DFT-PBEsol run on hcp Pb [P63/mmc], (0001) surface, 8.8 Å film finished: specific surface energy = 0.48 J m⁻²; vs observed: Pb (fcc, Fm-3m): mean surface energy = 0.56 J/m²
DFT-PBEsol run on Pb3SnSe4 [No. 221], neutral tin monovacancy, 32-atom cell finished: calculated E_gap (HOMO-LUMO) = 0.000 eV
DFT-PBE run on LaFe4P12 [Im-3], Se substituting for P, 1 in 24 finished: a-axis lattice constant = 7.852 Å, average distance from the impurity site to the 4 nearest atoms = 2.389 Å, relative variation of the volume per atom = 0.974 %
DFT-PBE run on MnB2VO6 [No. 148] finished: density of electronic states g(E) within roughly 0.4 eV on either side of the Fermi level = 0.361 states/eV per atom, spin polarization ratio near the Fermi energy = 99.97 %, maximum site-projected spin moment = 3.884 Bohr magnetons
DFT-r2SCAN run on TiMo3CN3 [P3m1], B substituting for N (site 2 of 6), 16.7% B finished: a-axis lattice constant = 2.878 Å, c = 23.08 Å, average distance from the impurity site to the 6 nearest atoms = 2.343 Å, relative variation of the volume per atom = 2.598 %
WC run on Cu3Au-type Cu3Pd, (111) slab, 8.6 Å film (remark: doubtful: it includes the strain energy of another functional's geometry) finished: specific surface energy = 1.58 J m⁻²
MACE-MPA-0 (machine-learned potential) run on SiGe3O8 [C2], Al substituting for Si, 1 in 4 finished: substitution energy = 1.15 eV
DFT-r2SCAN run on PdAg2O2 [No. 71] finished: a-axis lattice constant = 3.014 Å, b = 4.556 Å, c = 9.936 Å, mass density = 8.620 g/cm^3, mean nearest-neighbour (NN) spacing = 2.140 Å, smallest interatomic separation = 2.047 Å; vs observed: a = 3.008 Å (X-ray powder diffraction, on the paper's own axes)